DFT results

| crystal | symmetry | method | cell volume per atom [A^3/atom] | experiment |
|---|---|---|---|---|
| Cd2STe | Cm | PBEsol | 29.3 | - |
| Cs$_{2}$PoI$_{6}$ | Fm$\bar{3}$m | GAM | 51.6 | volume 45.52 Å³/atom (diffraction) |
| Y2Sn3Si | C2221 | PET-OMAD-S (machine-learned potential) | 25.3 | - |
| Mg$_{6}$CrWN$_{8}$ | Cm | r2SCAN | 11.9 | - |
| hexagonal Ni$_{3}$Sn | - | r2SCAN | 12.5 | volume 12.89 Å³/atom (diffraction) |
| ordered Hf$_{0.5}$Zr$_{0.5}$IrNi | Pm | r²SCAN+rVV10 | 15.6 | - |
| In$_{2}$BiO$_{5}$ | C2/c | r2SCAN | 14.1 | - |
| Ba$_{3}$In$_{2}$Bi$_{4}$ | C2/m | PBEsol | 37.2 | - |
| Ag$_{12}$InAu$_{3}$ | Fmm2 | PBEsol | 17.0 | - |
| Mo2Re2S5TeSe2 | Pm | rVV10 | 20.1 | - |
| ordered InAlTe$_{2.5}$S$_{0.5}$ | Cm | rVV10 | 31.9 | - |
| Al$_{4}$NPAs$_{2}$ | Pmm2 | PBEsol | 18.4 | - |
| Ti$_{4}$In$_{2}$C | I4$_{1}$/amd | r²SCAN+rVV10 | 16.1 | - |
| NiGe$_{2}$ | Fm$\bar{3}$m | PBEsol | 15.2 | - |
| InGa$_{4}$AlSb$_{6}$ | Cm | HSE06 | 29.9 | - |
| AgAlSTe | Cc | r2SCAN | 25.6 | - |